First-principles data

chalcopyrite CuAlSe2, Fe on the Cu site, site fraction 1/8 by r²SCAN -> calculated max. energy gap near E_F 0.737 eV, calculated energy of the lowest unoccupied state relative to the highest occupied state 0.462 eV [observed: undoped CuAlSe2 (I-42d): band gap 2.61 eV (diffuse reflectance)]